Calculated properties

At the DFT-r2SCAN level, TiCu [P4/mmm] shows a magnetic moment of 0.49 Bohr magnetons per atom. At the DFT-r2SCAN level, GeSi2C2Sn [Imm2] (remark: doubtful: it includes the strain energy of another functional's geometry) shows an E_f of 0.21 eV per atom. At the HSE06@PBE level, YNbO4 [P21/c] shows a computed E_g^dir of 4.087 eV. Experiment gives YNbO4 (C2/c) an optical gap of 4.4 eV (luminescence excitation spectrum). According to DFT-PBE, VSiC2 [P3m1] (spins alternating (0001) planes) has a ρ of 3.850 g/cc and an average nearest-neighbor distance of 1.914 Å. At the DFT-PBE level, Au2Al2Se3Te [C2] shows a ⟨d_NN⟩ (Au site, 4-fold coordination) of 2.754 Å. According to DFT-PBEsol, ScTaNb2Mn2 [Imm2] ((001) plane strained biaxially by -2%) has a volume per atom of 15.7 Å^3/atom. At the DFT-PBE level, LaTi2Ga2Sb [P4mm] (under 2 GPa pressure) shows a unit-cell parameter a of 4.096 Å, a lattice parameter c of 7.803 Å, a ρ of 6.290 g/cc, an average nearest-neighbor distance of 2.784 Å and a ⟨d_NN⟩ (La site, 5-fold coordination) of 3.131 Å. According to HSE03, Zn6S3Se2Te [P3m1] has a computed E_g^dir of 0.934 eV. At the DFT (LDA) level, PbHg4SeTe4 [R3m] shows a volume per atom of 34.5 Å^3/atom. According to DFT-PBEsol, Pt7Cu [Fm-3m] has a unit-cell parameter a of 7.764 Å, a ρ of 20.29 g/cc and an average nearest-neighbor distance of 2.745 Å. When Pt7Cu (Fm-3m) is measured, a = 7.789 Å (diffraction) and the density is 19.958 g/cm³ (kitagohaite, Ca7Ge type, calculated from X-ray cell). According to DFT-PBEsol, Mo4GaSe8 [F-43m] ((001) plane strained biaxially by -1.6%) has a ρ of 7.077 g/cc, an average nearest-neighbor distance of 2.432 Å, a shortest Se–X distance (X in the first shell) of 2.404 Å, a maximum distance from Se to its first-shell neighbors of 2.709 Å and an ε_zz (z normal to the (001) plane) of 1.385 %. According to DFT-PBE, SrAl2TiO6 [P4/mmm] has a computed E_gap of 0.39 eV. At the DFT-r2SCAN level, TiSiO4 [Cmmm] shows a computed E_gap of 1.60 eV. According to DFT-PBE, Li2TiWO6 [R3] (-1.2% uniaxial strain along [0001]) has a computed E_gap of 2.91 eV. According to DFT-PBEsol, Ni2Cu3 [C2/m] (remark: doubtful) has an electronic density of states near the Fermi level (within about 0.2 eV) of 0.720 states/eV per atom. According to AM05, tetragonal PbTiO3 [P4mm] (remark: doubtful: it relaxed to a cell whose proportions differ from the given one's by over 8%) has a volume per atom of 13.3 Å^3/atom. In experiments on it, the volume is 12.67 Å³/atom (158 K, diffraction).